Simulation summary

gallium phosphide, (110) facet, 5.8 Å film by PW91 => VBM depth below vacuum 5.48 eV; vs experimental value: ionisation energy 6.01 eV ((110) face)
C49 TiSi2 [Cmcm], Ge substituting for Si (12-fold site), 25% Ge by DFT (PBEsol) => a 3.541 Å, lattice parameter b 13.60 Å, c lattice constant 3.578 Å, avg. dopant–NN distance (12 neighbors) 2.800 Å, lattice volume change on a per-atom basis 3.119 %
La3Rh3SnSb2 [Amm2] by r2SCAN meta-GGA (remark: doubtful: it includes the strain energy of another functional's geometry) => mixing energy relative to LaRhSn and LaRhSb in the P-62m structure -25.11 meV/atom
TiMoC$_{2}$ [R-3m], (10-10) facet, 3.5 Å film by DFT (PBE) => electronic density of states near the Fermi level (within about 0.2 eV) 0.620 states/eV per atom
hexagonal niobium diboride, (11-20) facet, 9.3 Å film by DFT (PBEsol) => surface energy 2.97 J m-2
tantalum disulfide [R-3m] by DFT-LDA => electronic density of states near the Fermi level (within about 0.2 eV) 0.486 states/eV per atom, Fermi-surface average of v$_{F}$ 5.327 10⁵ m/s
NbSnS$_{3}$Se [P3m1] by DFT-LDA => electronic density of states near the Fermi level (within about 0.4 eV) 0.385 states/eV per atom
In$_{3}$GaAl$_{4}$P$_{6}$As$_{2}$ [Pm] by PBE+D3 (remark: doubtful: it includes the strain energy of another functional's geometry) => formation energy -0.40 eV/atom
InGaPSb [P3m1] by r2SCAN meta-GGA => electronic density of states near the Fermi level (within about 0.2 eV) 0.128 states/eV per atom
GaAl$_{2}$As$_{3}$ [P3m1], neutral $\mathrm{v_{As}}$ center (next to 3 Al and 1 Ga), 24-atom cell by r2SCAN meta-GGA => average nearest-neighbor outward relaxation at the defect site -0.159 Å, largest displacement of a host atom 0.568 Å
MoVS$_{4}$ [P-6m2] by HSEsol => maximum local spin moment 0.972 μB
frohbergite (iron ditelluride), (001) facet, 3.8 Å film by DFT (PBEsol) (remark: doubtful) => work function Φ 4.61 eV
BiSb7Te12 [R3m] by HSE06 hybrid DFT (remark: doubtful: it includes the strain energy of another functional's geometry) => mixing energy relative to Bi$_{2}$Te$_{3}$ and Sb$_{2}$Te$_{3}$ in the R-3m structure 0.394 meV/atom
MgCuSn [F-43m] by DFT (PBEsol) => electronic density of states near the Fermi level (within about 0.4 eV) 0.327 states/eV per atom
Mg2SnSiN4 [I-4], neutral Mg-on-Si antisite, 40-atom cell, from the pure elements by PET-OMat-S (machine-learned potential) => formation enthalpy 5.41 eV
ZrNbCN [R3m], (11-20) facet, 9.6 Å film by DFT (PBE) => work function Φ 3.26 eV
In$_{2}$GaSb$_{3}$ [Pm], $\mathrm{Ge_{Sb}}$ center (site 2 of 6), 1 in 12 by r2SCAN meta-GGA (remark: doubtful) => energy of substitution 0.78 eV
Ni$_{3}$Tl$_{2}$S$_{2}$ [R-3m] by DFT (PBEsol) => electronic density of states near the Fermi level (within about 0.4 eV) 0.584 states/eV per atom
Ga3AlAs4 [Cm], (010) surface, 6.1 Å film by DFT (PBE) => VBM depth below vacuum 5.35 eV
cadmium zirconate [R32] by MACE-MPA-0 (machine-learned potential) => bulk modulus B$_{0}$ 129 GPa
CoFe [Amm2], (010) surface, 6.0 Å film by EAM (force field) => surface energy 1.77 J m-2
Sb2Te3 [R-3m], sheet, 1 layer by PBE+D3(BJ) => cleavage energy 0.48 J m-2
rock-salt NbC [Fm-3m], (110) surface, 11.0 Å film by SevenNet-l3i5 (machine-learned potential) => surface energy 2.47 J m-2; vs experimental value: NbC (Fm-3m): mean surface energy 2.35 J/m²
LaSO [Cmce] by HSE06@PBE => calculated band gap 2.47 eV; vs experimental value: optical gap 2.56 eV (the onset of absorption within the sulphur pairs, at an unstated temperature, by diffuse reflectance, on a powder)
magnesium telluride [P6$_{3}$mc], (10-10) facet, 11.8 Å film by LAK (remark: doubtful: it includes the strain energy of another functional's geometry) => surface energy 0.48 J m-2
Ge$_{4}$Si$_{3}$C [P3m1], (11-20) facet, 5.6 Å film by DFT-LDA => electronic density of states near the Fermi level (within about 0.2 eV) 0.250 states/eV per atom
triiron aluminide [Fm-3m], neutral $\mathrm{v_{Fe}}$ center (next to 8 Fe), 32-atom cell by DFT (PBE) => average nearest-neighbor outward relaxation at the defect site -0.131 Å, largest displacement of a host atom 0.131 Å
AlBAs$_{2}$ [P-4m2] by DFT (PBE) (remark: doubtful) => static ε$_{r}$ 12.6
ZrTiO4 [I-4m2], neutral O vacancy (next to 2 Ti and 1 Zr), under -1% of biaxial strain in the (001) plane, 30-atom cell, from the pure elements by DFT (PBE) (remark: doubtful: it includes the strain energy of another functional's geometry) => formation enthalpy 5.08 eV
InGa$_{3}$As$_{4}$ [P-43m], neutral $\mathrm{As_{In}}$ center, 32-atom cell by DFT (PBE) => average nearest-neighbor outward relaxation at the defect site -0.006 Å, largest displacement of a host atom 0.013 Å
aluminum by revPBE => electronic density of states near the Fermi level (within about 0.4 eV) 0.406 states/eV per atom, Drude ħω_p (rms average over x, y and z) 12.37 eV, direction-averaged ρλ 5.053 10⁻¹⁶ Ω m²; vs experimental value: plasma energy 14.98 eV, product of resistivity and mean free path 7.6 10⁻¹⁶ Ω m² (single crystal, by Fuchs' model, residual resistivity against thickness)
CdZnO$_{2}$ [Cm], (010) facet, 5.1 Å film by DFT (PBE) => electron affinity 4.64 eV